Simulation summary

beta-stannous selenide, uniaxially strained by +2% along [001], zero transverse strain
functional: rev-vdW-DF2
calculated band gap: 0.37 eV
experimental value: unstrained SnSe (orthorhombic layered (GeS type), Pnma): band gap 0.8 eV (single crystal, 300 K, optical reflectance)

HgSb₂SeSCl₂ [Cm], (100) in-plane biaxial strain of +2%
functional: vdW-DF3-opt2
calculated band gap: 1.18 eV

SrLaCd2Si2 [Pmma]
functional: HSE06
calculated band gap: 0.00 eV

Cu₂GeSe₃ (copper germanium selenide) [Cmc2₁], (010) in-plane biaxial strain of -1%
functional: N12-SX
calculated band gap: 0.93 eV
experimental value: unstrained Cu2GeSe3 (diamond type): band gap 0.8 eV

Y2CoCrO6 [R-3]
functional: HSE06
calculated band gap: 3.27 eV

LiCaLuF₆ [P3], uniaxially strained by +1.6% along [11̄00], zero transverse strain
functional: PBEsol
calculated band gap: 7.51 eV

Mn₃Co₂PtCu₂ [Fmm2]
functional: HSE06
calculated band gap: 0.00 eV

C₂₉H₂₃OP [Cc]
functional: HSE06+D3(BJ)
calculated band gap: 4.47 eV

Hf₂Ir₃Ni₃ [Pmmm], (010) in-plane biaxial strain of +1.5%
functional: PBEsol
calculated band gap: 0.00 eV

TaTi₂O₆ [P312]
functional: PBEsol
calculated band gap: 0.00 eV

Ba₂Zr₂N₅ [P4/mmm], with the lattice vectors of Ba₂Zr₂O₅
functional: LDA
calculated band gap: 0.00 eV

GaAlPAs [P3m1], +3% biaxial strain in the (0001) plane, other dimensions held
functional: QSGW
calculated band gap: 2.05 eV

NaCu₂VS₄ [P4̄2m]
functional: GLLB-SC
calculated band gap: 1.67 eV

TiS3 [P21/m]
functional: LC-ωPBE
calculated band gap: 5.84 eV
experimental value: band gap 1.3 eV

α-GeSe [Pnma], -3% biaxial strain in the (001) plane
functional: rev-vdW-DF2
calculated band gap: 0.77 eV
experimental value: unstrained GeSe (orthorhombic, Pnma): band gap 1.16 eV

ZrNi7 [P-6m2], on the lattice of NbNi7
functional: GAM
calculated band gap: 0.00 eV